Calculated properties

Calculations on Na₄Ti₃V₂O₁₂ (sodium titanium vanadium oxide) (P-3, #147) with PBE+U yield a lattice constant a of 5.374 Å and a lattice constant c of 9.614 Å. With PBEsol, we obtain for MgZr₂O₅ (magnesium zirconium oxide) (Cmcm, #63) (-0.75% biaxial strain in the (001) plane) a lattice constant a of 3.935 Å, a b-axis length of 10.28 Å, a lattice constant c of 10.48 Å, a mass density of 4.492 g cm⁻³, an average nearest-neighbor distance of 2.016 Å and a minimum first-shell distance around Mg of 2.003 Å. Calculations on ordered Ta₀.₅Nb₀.₅P (Pc, #7) (-1.5% biaxial strain in the (001) plane) with PBEsol yield a lattice constant a of 4.620 Å, a b-axis length of 4.620 Å, a lattice constant c of 6.175 Å, a mass density of 9.125 g cm⁻³, an average nearest-neighbor distance of 2.502 Å and a minimum first-shell distance around Nb of 2.503 Å. Calculations on BaPbSn₂O₆ (barium lead tin oxide) (I-42m, #121) (-1.5% biaxial strain in the (001) plane) with PBE yield a lattice constant a of 5.758 Å, a lattice constant c of 8.518 Å, a mass density of 7.972 g cm⁻³, an average nearest-neighbor distance of 2.209 Å, a minimum first-shell distance around O of 2.069 Å and a longest O bond length in the first coordination shell of 2.130 Å. With PBE, we obtain for C₂HfSi (P6₃mc, #186) (at 6 GPa) a lattice constant a of 3.266 Å, a lattice constant c of 11.09 Å, a mass density of 7.476 g cm⁻³, an average nearest-neighbor distance of 1.956 Å and a mean distance between the hafnium site and the 4 closest atoms of 2.117 Å. As measured, unstrained Ta0.5Hf0.5C (alloy, rock salt, Fm-3m) has a density of 13.6 g/cm³ (X-ray diffraction). With PBE, we obtain for HfTaC₂ (hafnium tantalum carbide) (P2/m, #10) (+3.6% uniaxial strain along [100]) a lattice constant a of 5.789 Å, a b-axis length of 3.204 Å, a lattice constant c of 7.819 Å, a mass density of 13.17 g cm⁻³, an average nearest-neighbor distance of 2.271 Å and a minimum first-shell distance around Hf of 2.292 Å. With rev-vdW-DF2, we obtain for a 2D slab of ordered SnS₀.₇₅Se₀.₂₅ a lattice constant a of 4.088 Å, a b-axis length of 4.346 Å, an average nearest-neighbor distance of 2.649 Å and a height difference Δz between the highest and lowest atoms of 8.513 Å. Calculations on Mg4CdZnO6 (P-3m1) with PBEsol yield a lattice constant a of 3.039 Å, a lattice constant c of 15.02 Å, a mass density of 5.128 g cm⁻³, an average nearest-neighbor distance of 2.131 Å, a minimum first-shell distance around O of 2.099 Å and a longest O bond length in the first coordination shell of 2.324 Å. Calculations on CuNiWO4 (Cmcm) with PBE+U yield a lattice constant a of 5.615 Å, a b-axis length of 9.176 Å and a lattice constant c of 6.478 Å. Calculations on ordered CuIn₀.₅Al₀.₅O₂ (C2/m, #12) with PBEsol yield a lattice constant a of 11.50 Å, a b-axis length of 3.047 Å, a lattice constant c of 5.409 Å, a mass density of 5.893 g cm⁻³, an average nearest-neighbor distance of 1.884 Å and a lattice parameter β (conventional cell) of 98.25 deg. With LDA, we obtain for intermetallic NiCu₄ (C2/m, #12) (-0.5% biaxial strain in the (100) plane) a lattice constant a of 8.207 Å, a b-axis length of 2.464 Å, a lattice constant c of 6.035 Å, a mass density of 9.738 g cm⁻³, an average nearest-neighbor distance of 2.449 Å and a minimum first-shell distance around Ni of 2.452 Å. Calculations on C₃Ge₂ (R3m, #160) (-1.5% biaxial strain in the (0001) plane) with r²SCAN+rVV10 yield a lattice constant a of 2.830 Å, a lattice constant c of 46.74 Å, a mass density of 5.573 g cm⁻³, an average nearest-neighbor distance of 1.765 Å, a minimum first-shell distance around Ge of 1.847 Å and a longest Ge bond length in the first coordination shell of 2.500 Å. With PBE, we obtain for Nb2CN (Pmmm) a lattice constant a of 3.139 Å, a b-axis length of 6.311 Å, a lattice constant c of 8.925 Å, a mass density of 7.957 g cm⁻³ and an average nearest-neighbor distance of 2.206 Å. With PBEsol, we obtain for PdNi3Ge2Si2 (Pm) a lattice constant a of 5.294 Å, a b-axis length of 3.442 Å, a lattice constant c of 5.790 Å, a mass density of 7.616 g cm⁻³, an average nearest-neighbor distance of 2.323 Å and a lattice parameter β (conventional cell) of 90.50 deg. With PBE, we obtain for RbYCr₂O₆ (rubidium yttrium chromium oxide) (P4/mmm, #123) (no spin) a lattice constant a of 3.828 Å, a lattice constant c of 7.484 Å, a mass density of 5.668 g cm⁻³ and an average nearest-neighbor distance of 2.038 Å. In the lab, SiO2 (stishovite, P42/mnm) shows a density of 4.29 g/cm³ (quenched, zero pressure). In the lab, SiO2 (stishovite, P42/mnm) at ambient pressure shows a = 4.179, c = 2.665 Å (298 K, X-ray diffraction). With PBE, we obtain for stishovite (silicon(IV) oxide) (P4₂/mnm, #136) (at 3 GPa) a lattice constant a of 4.214 Å, a lattice constant c of 2.688 Å, a mass density of 4.180 g cm⁻³, an average nearest-neighbor distance of 1.772 Å, a minimum first-shell distance around Si of 1.772 Å and a longest Si bond length in the first coordination shell of 1.826 Å. Calculations on HfTi₂MoN₄ (hafnium titanium molybdenum nitride) (P3m1, #156) with PBE yield a lattice constant a of 2.973 Å, a lattice constant c of 10.73 Å, a mass density of 8.614 g cm⁻³, an average nearest-neighbor distance of 2.151 Å, a minimum first-shell distance around N of 2.114 Å and a longest N bond length in the first coordination shell of 2.296 Å. With r²SCAN, we obtain for ordered Si₀.₅Ge₀.₅ (P-6m2, #187) (+0.8% biaxial strain in the (0001) plane) a lattice constant a of 3.938 Å, a lattice constant c of 6.442 Å, a mass density of 3.866 g cm⁻³, an average nearest-neighbor distance of 2.390 Å, a minimum first-shell distance around Ge of 2.411 Å and a longest Ge bond length in the first coordination shell of 2.470 Å. In the lab, LaCu2 (P6/mmm) at ambient pressure shows a = 4.345, c = 3.819 Å (diffraction). Calculations on intermetallic LaCu₂ (P6/mmm, #191) (at 1 GPa) with PBE yield a lattice constant a of 4.334 Å, a lattice constant c of 3.811 Å, a mass density of 7.125 g cm⁻³, an average nearest-neighbor distance of 2.717 Å, a minimum first-shell distance around La of 3.145 Å and a longest La bond length in the first coordination shell of 3.145 Å. With r²SCAN, we obtain for Ta₂NbVO₁₀ (tantalum niobium vanadium oxide) (Pm, #6) (-1.6% biaxial strain in the (001) plane) a lattice constant a of 3.859 Å, a b-axis length of 3.720 Å, a lattice constant c of 12.88 Å, a mass density of 5.980 g cm⁻³, an average nearest-neighbor distance of 1.839 Å and a minimum first-shell distance around V of 1.606 Å. With r²SCAN+D3(BJ), we obtain for Hf₃S₂Se₃Te (P3m1, #156) a lattice constant a of 3.732 Å, a lattice constant c of 18.62 Å, a mass density of 7.129 g cm⁻³, an average nearest-neighbor distance of 2.629 Å, a minimum first-shell distance around S of 2.546 Å and a longest S bond length in the first coordination shell of 2.549 Å. Calculations on Sr₂HfRuO₆ (strontium hafnium ruthenium oxide) (P4/mmm, #123) with PBE yield a lattice constant a of 5.720 Å, a lattice constant c of 4.060 Å, a mass density of 6.886 g cm⁻³ and an average nearest-neighbor distance of 2.176 Å. Calculations on Nb4P2O (P-6m2) with PBEsol yield a lattice constant a of 3.472 Å, a lattice constant c of 10.30 Å, a mass density of 6.941 g cm⁻³, an average nearest-neighbor distance of 2.256 Å, a minimum first-shell distance around O of 2.005 Å and a longest O bond length in the first coordination shell of 2.146 Å. With PBEsol, we obtain for ordered PdNiGe₀.₅Si₁.₅ (Pm, #6) (-1% biaxial strain in the (001) plane) a lattice constant a of 5.340 Å, a b-axis length of 3.371 Å, a lattice constant c of 5.972 Å, a mass density of 7.524 g cm⁻³, an average nearest-neighbor distance of 2.340 Å and a minimum first-shell distance around Ge of 2.325 Å. Calculations on ordered Na₀.₅Li₀.₅S (P6₃/mmc, #194) with PBEsol yield a lattice constant a of 4.132 Å, a lattice constant c of 10.32 Å, a mass density of 2.047 g cm⁻³, an average nearest-neighbor distance of 2.424 Å, a minimum first-shell distance around Li of 2.613 Å and a longest Li bond length in the first coordination shell of 2.613 Å. With PBE, we obtain for Ge₂NbSi₂Ti₃ (Pmmm, #47) (-0.75% uniaxial strain along [001]) a lattice constant a of 3.655 Å, a b-axis length of 4.608 Å, a lattice constant c of 7.477 Å, a mass density of 5.774 g cm⁻³, an average nearest-neighbor distance of 2.607 Å and a minimum first-shell distance around Ge of 2.610 Å. When AlBBaF2O3 (P-62c) is measured, a = 4.888, c = 9.403 Å (single crystal, 296 K, single-crystal X-ray diffraction). Calculations on AlBBaF₂O₃ (P-62c, #190) with PBEsol yield a lattice constant a of 4.879 Å, a lattice constant c of 9.336 Å, a mass density of 4.506 g cm⁻³, an average nearest-neighbor distance of 1.733 Å, a minimum first-shell distance around O of 1.378 Å and a longest O bond length in the first coordination shell of 1.378 Å. In the lab, unstrained MgSiO3 (enstatite, Pbca) shows a density of 3190 kg/m³, or 3.19 g/cm³. With PBE, we obtain for HT-clinoenstatite magnesium metasilicate (+1% uniaxial strain along [100]) a lattice constant a of 10.29 Å, a b-axis length of 8.805 Å, a lattice constant c of 5.372 Å, a mass density of 2.982 g cm⁻³, an average nearest-neighbor distance of 1.711 Å and a minimum first-shell distance around O of 1.609 Å. With r²SCAN, we obtain for Ta₄WN₅ (tantalum tungsten nitride) (P-6m2, #187) (+1% uniaxial strain along [0001]) a lattice constant a of 2.925 Å, a lattice constant c of 14.52 Å, a mass density of 15.08 g cm⁻³, an average nearest-neighbor distance of 2.221 Å, a minimum first-shell distance around N of 2.204 Å and a longest N bond length in the first coordination shell of 2.239 Å. With PBE+U, we obtain for NaTlMnO4 (Cmcm) a lattice constant a of 5.911 Å, a b-axis length of 9.577 Å and a lattice constant c of 7.068 Å. With PBE, we obtain for ordered W₀.₁₂₅Mo₀.₈₇₅N (Cm, #8) (at 9 GPa) a lattice constant a of 9.858 Å, a b-axis length of 5.676 Å, a lattice constant c of 5.642 Å, a mass density of 10.18 g cm⁻³, an average nearest-neighbor distance of 2.140 Å and a minimum first-shell distance around W of 2.155 Å. Experiment gives C (Fd-3m) a = 3.57 Å (diamond, natural diamond) and a density of 3.52 g/cm³ (diamond, CVD). Calculations on diamond (carbon) with r²SCAN yield a lattice constant a of 3.560 Å, a mass density of 3.536 g cm⁻³, an average nearest-neighbor distance of 1.542 Å and a shortest C nearest-neighbor distance of 1.542 Å.